Simulation summary

[optB88-vdW] Co2FeSi (space group Fm-3m): volume per atom = 11.1 Å3/atom
[r²SCAN] cubic Ag₃PO₄: volume per atom = 13.6 Å3/atom; vs measured: volume = 13.68 Å³/atom (diffraction)